Within r2SCAN, IrAg in P4/nmm is found to have a volume of 15.6 Å³/atom.
Within r2SCAN+U, FeMoO3 in P63/mmc is found to have a volume of 11.5 Å³/atom.
Within r2SCAN, Y2CuHfO6 in P21/c is found to have a volume of 12.1 Å³/atom.
GaSi3 in P-3 was studied in r2SCAN, where its volume equals 20.5 Å³/atom.
FeGa2Ti6O6 in C2/m was studied in r2SCAN, where its volume equals 11.8 Å³/atom.
Within r2SCAN, Fe3Co2Si2 in P-4m2 is found to have a volume of 11.7 Å³/atom.
Within r2SCAN, Y2CoVN4 in P21/c is found to have a volume of 12.0 Å³/atom.
Mg2Ta2O5 in P-1 was studied in r2SCAN, where its volume equals 11.2 Å³/atom.
Within r2SCAN+U, Fe11O16 in Pm is found to have a volume of 11.1 Å³/atom.
Within r2SCAN, ScNbV4In2 in P4/mmm is found to have a volume of 17.9 Å³/atom.
Nb2MoZn6 in Cmmm was studied in r2SCAN, where its volume equals 15.0 Å³/atom.
Within r2SCAN, Zr5O3 in C2/m is found to have a volume of 14.9 Å³/atom.
TiTaO4 in I41md was studied in r2SCAN+U, where its volume equals 11.4 Å³/atom.
CuHgPCl in P-1 was studied in r2SCAN+rVV10, where its volume equals 20.4 Å³/atom.
Within r2SCAN, scandium orthoaluminate in R-3 is found to have a volume of 10.0 Å³/atom. Experimentally, ScAlO3 (Pnma) has a volume of 9.30 Å³/atom (diffraction).
Gd2PdAuSe5 in P-1 was studied in r2SCAN+rVV10, where its volume equals 23.7 Å³/atom.
Within r2SCAN, Ni4AlSi3 in R3 is found to have a volume of 11.2 Å³/atom.
Within HSEsol, BaAgInP2 in I-4m2 is found to have a volume of 23.1 Å³/atom.
Within r2SCAN+rVV10, Ag3GaI4 in P21/m is found to have a volume of 32.9 Å³/atom.
Within r2SCAN+rVV10, Mg2SnPBr3 in P-3m1 is found to have a volume of 25.1 Å³/atom.
MoMn2C in Cmcm was studied in PBEsol, where its volume equals 10.0 Å³/atom.
Sr4Y2(Se2)(P2Se6)Se4 in P-1 was studied in r2SCAN, where its volume equals 28.4 Å³/atom.
TaGa2Ge2 in I4/mmm was studied in r2SCAN, where its volume equals 18.5 Å³/atom.
Within r2SCAN, Ce2CoSe4 in P21 is found to have a volume of 26.7 Å³/atom.